Calculated properties

At the vdW-DF-cx level, ordered WSe₀.₂₅Te₁.₇₅ [Pm, #6] shows a calculated band-gap energy of 0.81 eV.
According to GW (G0W0 from HSE06), Ag₂Al₂S₃Te [C2, #5] (+1.6% axial strain in the [001] direction) has a calculated band-gap energy of 3.01 eV.
According to HSE06 hybrid DFT, BaAl2Si2O8 [P-3] has a calculated band-gap energy of 6.73 eV.
At the PBEsol+DMFT level, orthorhombic Mo₂C shows a calculated band-gap energy of 0.00 eV. As measured, it has a band gap of 0 eV (alpha-Mo2C, orthorhombic, a metal, no gap).
According to r²SCAN+D3(BJ)-ATM, β-Lu₂Si₂O₇ has a calculated band-gap energy of 5.33 eV. When Lu2Si2O7 (C2/m) is measured, the optical gap is 7.15 eV (10 K, exciton peak in synchrotron VUV luminescence excitation).
According to rev-vdW-DF2, rock-salt TaC [Fm-3m] (-3.6% biaxial strain in the (111) plane, other dimensions held) has a calculated band-gap energy of 0.00 eV.
At the HISS+SOC level, the Ba-Zn-Al-Sn compound Ba₃ZnAlSn₂ [Imm2, #44] shows a calculated band-gap energy of 0.00 eV.
At the vdW-DF3-opt2 level, Mo₄HfSiN₂ [P-6m2, #187] shows a calculated band-gap energy of 0.00 eV.
At the HSE06+D3 level, C₁₀H₅Cl₂NO₂ [P-1, #2] (under 2 GPa) shows a calculated band-gap energy of 3.72 eV.
At the r²SCAN+SOC level, the Ru-Ag-Cu compound Ru₂AgCu₃ [Amm2, #38] (+1.5% axial strain in the [001] direction) shows a calculated band-gap energy of 0.00 eV.
At the HSE06 hybrid DFT level, SnZrO₃ (tin zirconium oxide) [Amm2, #38] shows a calculated band-gap energy of 2.91 eV.
According to GW (G0W0 from PBEsol), C7H6As2 [P21] (on the lattice of C7H6P2) has a calculated band-gap energy of 3.36 eV.
According to DFT (PBEsol), Lu₂BiO₂ (lutetium bismuth oxide) [I4/mmm, #139] (under 16 GPa) has a calculated band-gap energy of 0.00 eV. In the lab, Lu2BiO2 (ThCr2Si2 type, I4/mmm) at ambient pressure shows a band gap of 0 eV (a metal, no gap).
According to LAK, FrCsNaSb (francium cesium sodium antimonide) [P-3m1, #164] has a calculated band-gap energy of 0.65 eV.
According to r2SCAN meta-GGA, the Ag-Au-Sn compound AgAuSn₈ [C222, #21] has a calculated band-gap energy of 0.00 eV.
According to PBEsol+DMFT, C4H14I2CoN2O6 [P21/c] has a calculated band-gap energy of 3.13 eV.